Formula, Symmetry, System, Method, Theoretical bandgap energy [eV], observed
tin monoxide, Pmn21, under uniaxial strain of -0.5% in the [001] direction, PBE0@PBE, 2.7, unstrained SnO (P4/nmm): band gap 0.7 eV
Pt2Ge, P63/mmc, under 6 GPa, PBE, 0.0, -
MgCdZn2S4, P3m1, +0.75% biaxial strain in the (0001) plane, HSE06+D3(BJ), 2.8, -
GeSi3O8, P2/m, -, PBE, 3.4, -
Zr8C3N5, Cm, -, RPBE, 0.0, -
cubic tungsten trioxide, -, -, PBE0@PBE, 2.8, WO3 (P21/c): band gap 2.72 eV
Co2InCu, Cm, in the Co2AgCu lattice, PBEsol, 0.0, -
ZrMoN2, P-3m1, under uniaxial strain of +1% in the [1-100] direction, PBE, 0.0, -